Calculated properties

crystal & space group & case & functional & remark & result & measured \\
\hline
ordered Mg0.75Cd0.25O & Pm-3m & (110) in-plane biaxial strain of +1% & DFT (PBEsol) & without LO-TO splitting & ω_max(Γ) 563 cm^-1 & - \\
Mg2Cd3Sn3O8 & C2 & - & DFT (PBEsol) & - & electron band mass 1.07 mₑ & - \\
AlIn5NAs5 & Pm & - & DFT (r2SCAN) & - & ρ_calc 5.528 g/cm^3; mean nearest-neighbour distance 2.458 Å; unit-cell edge length a 7.167 Å; b 4.087 Å; length of lattice vector c 10.15 Å; lattice angle β of the conventional cell 90.85 deg & - \\
ScBi2FeO6 & R3 & +0.75% biaxial strain in the (0001) plane & hybrid DFT (HSE06) & not the ground state & net magnetic moment μ 0.50 μB/atom & - \\
YTi2S4I & P4/mmm & - & SevenNet-l3i5 (machine-learned potential) & - & formation energy from the elements -1.35 eV per atom & - \\
HgBaBi & P-6m2 & - & rSCAN & - & electronic DOS in a window of about ±0.2 eV centered on the Fermi energy 0.882 states/eV per atom; average vF 3.765 10⁵ m/s & - \\
Sn & Pm-3m & - & AM05 & - & Hill shear modulus 12.83 GPa; Hill-averaged Young's modulus 35.64 GPa; C11 126.1 GPa; C12 17.13 GPa; C44 1.73 GPa; Poisson's ratio (Voigt–Reuss–Hill average) 0.389 & Sn (I41/amd): shear modulus = 18 GPa, Young's modulus = 50 GPa; Sn (beta (white tin), I41/amd): Poisson's ratio = 0.33 \\
BiAsSe2Te & - & atomically thin sheet & HSE03 & doubtful & ionization potential 6.13 eV & - \\